formula & space group & system & functional & remark & result & lab value \\
\hline
rhombohedral BrKO₃ & No. 160 & compare: mixture & RPBE against the same mixture & - & energy above the competing-phase mixture (RPBE) 197 meV per atom & - \\
Na3Hg6Sn4F23 & P1 & - & r²SCAN with independent particles and HSE06's gap, at long wavelengths & - & long-wavelength birefringence in the independent-particle approximation 0.440; index of refraction n(λ → ∞) at the independent-particle level 1.79 & - \\
Pr2ScRhO6 & Pmc21 & - & HSE06 & 4f levels left out & computed energy gap 2.30 eV & - \\
orthorhombic AlSbZr & No. 62 & - & PBEsol & - & magnetic moment 0.00 Bohr magnetons per atom & - \\
RaPt & P63/mmc & - & r2SCAN & - & E_f -0.76 eV atom⁻¹ & - \\
tetragonal AlGeK & No. 129 & - & r2SCAN & - & E_f -0.28 eV atom⁻¹ & - \\
hexagonal S₂ScTl & No. 194 & - & r2SCAN & without LO-TO splitting & highest optical phonon frequency at Γ 367 cm⁻¹ & - \\
Tl5SbO5 & Cmc21 & - & r2SCAN & - & mh* along the heaviest direction 3.38 m₀; vertical energy spacing from the valence band edge to the next band below 0.32 eV; smallest splitting between the lowest and next conduction bands near the conduction band minimum 0.04 eV; smallest energy separation to the next band among states near the valence band maximum 0.00 eV; splitting between the spin-up and spin-down conduction band minima 0.00 eV; absolute VBM offset between spin channels 0.00 eV & - \\
rhombohedral O₆TeW & No. 148 & element: Te & r²SCAN, harmonic & - & r2SCAN wavenumber of the lowest Γ-point optical phonon (negative when imaginary) 182 cm⁻¹; largest vibrational wavenumber at the Brillouin-zone centre (r2SCAN, LO shift omitted) 974 cm⁻¹; lowest r2SCAN phonon frequency at zone-boundary points q = G/2 (negative if imaginary) 70 cm⁻¹; largest-magnitude imaginary frequency in the r2SCAN phonon spectrum (shown as negative, 0 if none) 0 cm⁻¹; highest phonon frequency calculated with r2SCAN 983 cm⁻¹; avg. phonon freq. (DFT, r2SCAN) 409 cm⁻¹ & - \\
orthorhombic Cs₂LiO₄V & No. 31 & - & r²SCAN+rVV10 & - & V/N 18.0 Å3/atom & Cs2LiO4V (Cmc21): volume 19.02 Å³/atom (diffraction) \\
tetragonal Bi₄Hg₃Na₂Pb & No. 123 & - & r2SCAN & - & V/N 28.8 Å3/atom & - \\
monoclinic Be₂CaCl₆ & No. 15 & - & r²SCAN+rVV10 & - & magnetic moment 0.00 Bohr magnetons per atom & - \\
β-Sn2P2O7 & P-1 & - & r²SCAN with independent particles and HSE06's gap & - & independent-particle electronic dielectric constant 3.24; Abbe no. 28.8; polarization-dependent absorption edge shift 0.38 eV; linear absorption coefficient at a wavelength of 589 nm 0.00 per μm & - \\
tetragonal Ag₃Ba₂Ge₅ & No. 115 & compare: unasked & LDA & - & computed LDA band gap 0.00 eV & - \\
orthorhombic CaHfS₃ & No. 62 & - & r²SCAN+rVV10, averaged at 300 K & - & average hole effective mass 0.79 m₀ & - \\
PtZrSe4 & P2/c & - & HSE06 & - & computed energy gap 1.25 eV & - \\